r²SCAN run on KLaSn2O6 in P4/mmm finished: V/N = 13.4 A^3/atom
r²SCAN run on ReW3 in Immm, #71, -0.8% strain applied along the [010] axis finished: V/N = 15.6 A^3/atom
PET-MAD-S 1.6 (machine-learned potential) run on Nb2TaCN2 in P-6m2, #187 finished: V/N = 11.1 A^3/atom
GGA-PBEsol run on AlBNAs in R3m, #160 finished: V/N = 12.4 A^3/atom
CHGNet 0.3.0+D3(BJ) (machine-learned potential) run on ordered Ti0.5Zr0.5S2 in P-3m1, #164, under biaxial strain of +2.4% in the (0001) plane finished: V/N = 21.0 A^3/atom
TPSS run on cubic double perovskite MgSr2TeO6 in Fm-3m finished: V/N = 12.6 A^3/atom
GGA-PBEsol run on Ge3In2O6 in I4/mmm, #139 finished: V/N = 14.2 A^3/atom
MACE-MPA-0 (machine-learned potential) run on ordered NaTa0.5Nb0.5O3 in R3, #146, under biaxial strain of -1% in the (0001) plane finished: V/N = 12.2 A^3/atom
SevenNet-l3i5 (machine-learned potential) run on TaCe2PO8 in Cm, #8 finished: V/N = 12.4 A^3/atom
PET-OMat-S (machine-learned potential) run on SnCuNi2 in Amm2, #38 finished: V/N = 13.3 A^3/atom; vs measured: SnCuNi2 (Fm-3m): volume 13.05 Å³/atom (diffraction)
PET-OMat-S (machine-learned potential) run on Sn2Ge2SeTe3 in Cm, +0.75% uniaxial strain along [001] finished: V/N = 29.9 A^3/atom
MACE-MPA-0 (machine-learned potential) run on Mg2Ca2Li2O5 in P-3m1, #164 finished: V/N = 11.0 A^3/atom
GGA-PBE run on ordered Cd0.2Zn0.8S in I-4m2, #119, under biaxial strain of +3% in the (110) plane finished: V/N = 21.7 A^3/atom
GGA-PBE run on ZnGeN2 in R3m finished: V/N = 12.0 A^3/atom; vs measured: ZnGeN2 (Pna21): volume 11.40 Å³/atom (diffraction)
PBE+D3(BJ) run on CuAu2ClBr2 in P3m1, #156 finished: V/N = 20.7 A^3/atom
PET-OMat-S (machine-learned potential) run on ordered HgSe0.2Te0.8 in Imm2, #44 finished: V/N = 35.7 A^3/atom
PBE+D3(BJ) run on CdCl2-type MgCl2 finished: V/N = 22.1 A^3/atom; vs measured: volume 21.88 Å³/atom (diffraction)
MACE-MPA-0 (machine-learned potential) run on willemite-II Si3N4 in I-43d, +3% uniaxial strain along [001] finished: V/N = 9.8 A^3/atom; vs measured: unstrained Si3N4 (P63/m): volume 10.39 Å³/atom (150 K, diffraction)
MACE-MPA-0 (machine-learned potential) run on TiZrPbSrO6 in P4mm, #99, +3% strain applied along the [001] axis finished: V/N = 14.1 A^3/atom
GGA-PBE run on ordered Ge0.1875Si0.8125 in Pm, #6 finished: V/N = 21.1 A^3/atom
GFN1-xTB (tight binding) run on 15R-SiC in R3m finished: V/N = 11.8 A^3/atom; vs measured: SiC (P3m1): volume 10.34 Å³/atom (diffraction)
r2SCAN+D3(BJ) run on cubic PbCsF3 finished: V/N = 21.9 A^3/atom; vs measured: volume 22.12 Å³/atom (diffraction)
PET-OMAD-S (machine-learned potential) run on C15 Ir2Sr finished: V/N = 18.6 A^3/atom
GGA-PBEsol run on ordered Sn0.25Ge0.75S in Cmmm, #65 finished: V/N = 20.2 A^3/atom